orthorhombic BCo (space group Pnma, #62) (-1.6% equibiaxial strain in (001)) was studied in GGA-PBEsol, where its cell volume per atom equals 7.4 A^3/atom. In experiments on unstrained BCo (Pnma), the volume is 7.86 Å³/atom (diffraction).

Within HSE06+D3, CdI2-type S₂Si (space group P-3m1, #164) (-0.5% axial strain in the [11-20] direction) is found to have a calculated minimum direct band gap of 2.923 eV, a strain energy per atom of 0.305 meV atom⁻¹ and an applied uniaxial stress (σ > 0 for tension) of -1.051 GPa.

Within GAM, cubic BiCuSn (space group F-43m, #216) (under 3 GPa) (remark: without LO-TO splitting) is found to have a maximum zone-center phonon frequency (no LO-TO splitting) of 129 1/cm.

Within r²SCAN, rhombohedral BaN₂Ta (space group R-3m, #166) is found to have a cell volume per atom of 14.4 A^3/atom.

monoclinic Ag₂NiPd₂ (space group P2/m, #10) was studied in r²SCAN (remark: doubtful), where its Voigt–Reuss–Hill shear modulus equals 43.51 GPa, its Hill-averaged Young's modulus equals 118.5 GPa, its frequency of the highest optical mode at Γ in the computed cell equals 240.6 1/cm, its enthalpy of mixing ΔH_mix from the R-3m end members Pd₄Ni and Ag₄Ni equals -29.42 meV atom⁻¹, its Poisson's ratio ν_H in the Hill approximation equals 0.361 and its speed of sound (longitudinal, polycrystalline) equals 4.324 km s⁻¹.

Within HISS+SOC, trigonal HgPb₂SSe₂ (space group P3m1, #156) is found to have a calculated energy gap of 1.23 eV.

Within MACE-MPA-0 (machine-learned potential), In2SMoO8 (space group Cmmm) (remark: without LO-TO splitting) is found to have a maximum zone-center phonon frequency (no LO-TO splitting) of 729 1/cm.

Within vdW-DF3-opt1, CuInSn (space group P4/nmm) (remark: doubtful: it includes the strain energy of another functional's geometry) is found to have a ΔH_f of -0.01 eV/atom.

Within GGA-PBEsol, trigonal LiNaSe₂Zn (space group P3m1, #156) (remark: doubtful) is found to have a static relative permittivity of 10.7.

Within GW (G₀W₀@HSE06), trigonal GaIn₂N₆Sc₃ (space group P3m1, #156) ([1-100]–[0001] shear strain: +2.25%) is found to have a calculated minimum direct band gap of 2.487 eV.

trigonal CSe₂TaV (space group P3m1, #156) (-0.75% equibiaxial strain in (11-20)) was studied in rVV10, where its lowest zone-center optical phonon frequency (negative if imaginary) equals 100.5 1/cm.

rhombohedral Br₆InLiNa₂ (space group R3, #146) was studied in PET-MAD-S 1.6 (machine-learned potential), where its C44 equals 5.40 GPa, its Poisson's ratio ν_H in the Hill approximation equals 0.254, its speed of sound (longitudinal, polycrystalline) equals 2.519 km s⁻¹, its transverse elastic wave velocity in the polycrystal equals 1.447 km s⁻¹ and its θ_D^el equals 155.0 K.

rhombohedral Mg₄NaSb₃ (space group R-3m, #166) was studied in HSE, where its calculated minimum direct band gap equals 1.451 eV.

Within SOGGA11, trigonal CHf₂ (space group P-31m, #162) is found to have an electronic density of states near the Fermi level (within about 0.2 eV) of 0.877 states/eV per atom.

tetragonal BInN₂ (space group P-4m2, #115) was studied in PBEsol+D3, where its calculated minimum direct band gap equals 0.822 eV.

Within v2-sregTM, tetragonal AgAl₂Au (space group P4/mmm, #123) (remark: doubtful) is found to have an average electron speed at the Fermi level of 9.571 10⁵ m/s.

Within r2SCAN+D3(BJ), tetragonal INTi (space group P4/nmm, #129) is found to have a calculated energy gap of 0.57 eV.

Within GGA-PBEsol, trigonal Ge₂Pb₃Si (space group P3m1, #156) (in the Sn₃Ge₂Si lattice) is found to have an electronic density of states near the Fermi level (within about 0.2 eV) of 0.103 states/eV per atom.

Within SCAN0, zinc-blende MgSe (space group F-43m, #216) ([001]–[110] shear strain: +2.4%) is found to have a calculated energy gap of 4.57 eV. As measured, unstrained MgSe (zinc blende, F-43m) has a band gap of 4.05 eV (300 K).

Within r2SCAN+SOC, tetragonal As₄KRb₃Sr₄ (space group I4mm, #107) is found to have a ΔH_f of -0.98 eV/atom.

tetragonal Cd₄SSe₂Te (space group I-42m, #121) (in the Hg₄SSe₂Te lattice) was studied in HISS, where its calculated minimum direct band gap equals 1.830 eV.

Within GGA-PBEsol, rhombohedral BaF₆Sn (space group R-3m, #166) is found to have a static relative permittivity of 10.4.

Within r²SCAN, tetragonal IrPtW₂ (space group I4/mmm, #139) is found to have a ρ_ab (phonon-limited, 300 K) of 13.74 μΩ cm, a phonon-induced electrical resistivity in the c direction at room temperature of 26.42 μΩ cm, an e-ph coupling constant of 0.814 and an electron mean free path (EMFP) at room temperature of 7.743 nm.

orthorhombic InSi (space group Cmcm, #63) was studied in r2SCAN-L, where its cell volume per atom equals 22.4 A^3/atom.